HSE06 gives ordered K2Ge0.5Si0.5Se3 in P1, no. 1 a calculated least direct gap of 2.87 eV and a calculated band gap with spin-orbit coupling of 2.75 eV. HSE06 predicts that Li2AgPaS4 in P2/m has a calculated least direct gap of 1.48 eV, a calculated band gap with spin-orbit coupling of 1.33 eV and a calculated least direct gap with spin-orbit coupling of 1.33 eV. HSE06 predicts that MnH2Br6 in C2/c, no. 15 has a calculated least direct gap of 0.90 eV. GW (G₀W₀@r2SCAN) predicts that CdSb2O6 in P-31m, no. 162 has a calculated least direct gap of 4.35 eV, a quasiparticle weight at valence top of 0.77, a quasiparticle weight at conduction bottom of 0.84, a calculated band gap with spin-orbit coupling of 4.06 eV and a calculated least direct gap with spin-orbit coupling of 4.36 eV. In experiments on it, the optical gap is 3.48 eV (at an unstated temperature, from a diffuse-reflectance Tauc plot, on a powder). HSE06 gives CmTlPo2 in R-3m, no. 166 a calculated least direct gap of 0.91 eV. HSE06 predicts that NaAg2NpCl8 in P-1 has a calculated least direct gap of 0.69 eV. HSE06 gives calcium palladium antimonide (Ca3PdSb2) in Pnma, no. 62 a calculated least direct gap of 0.68 eV, a calculated band gap with spin-orbit coupling of 0.58 eV and a calculated least direct gap with spin-orbit coupling of 0.66 eV. HSE06 gives Cs2LiYBr6 (CLYB) in R-3m, no. 166 a calculated least direct gap of 5.29 eV and a calculated band gap with spin-orbit coupling of 5.23 eV. Experiment gives Cs2LiYBr6 (Fm-3m) a band gap of 5.7 eV. HSE06 predicts that ordered HgI1.5Cl0.5 in Pmm2, no. 25 has a calculated least direct gap of 1.87 eV, a calculated band gap with spin-orbit coupling of 1.60 eV and a calculated least direct gap with spin-orbit coupling of 1.60 eV. r2SCAN+rVV10 predicts that C18H22Br4Hg2S2 in P-1 has a calculated least direct gap of 3.17 eV and a calculated band gap with spin-orbit coupling of 3.13 eV. HSE06 predicts that MnSiN2 in Pna21 has a calculated least direct gap of 4.36 eV. HSE06 gives AuPClF3 in Pnma a calculated least direct gap of 4.56 eV, a calculated band gap with spin-orbit coupling of 4.07 eV and a calculated least direct gap with spin-orbit coupling of 4.30 eV.